Calculated properties

| formula | symmetry | theory | result |
|---|---|---|---|
| YSBr | Pmmn | an estimate of Ce³⁺'s light (PBEsol ΔSCF and a learned potential's force constants) | estimated Ce³⁺ Stokes shift 0.37 eV; estimated spectral width of each of the two luminescence bands of trivalent cerium at 300 K 236 meV |
| H/SH-modified Ge(111) (θ_H = 2/3, θ_SH = 1/3) | - | HSE06 hybrid DFT | ionization potential (IP) 4.93 eV; vacuum level relative to the conduction band minimum 4.18 eV |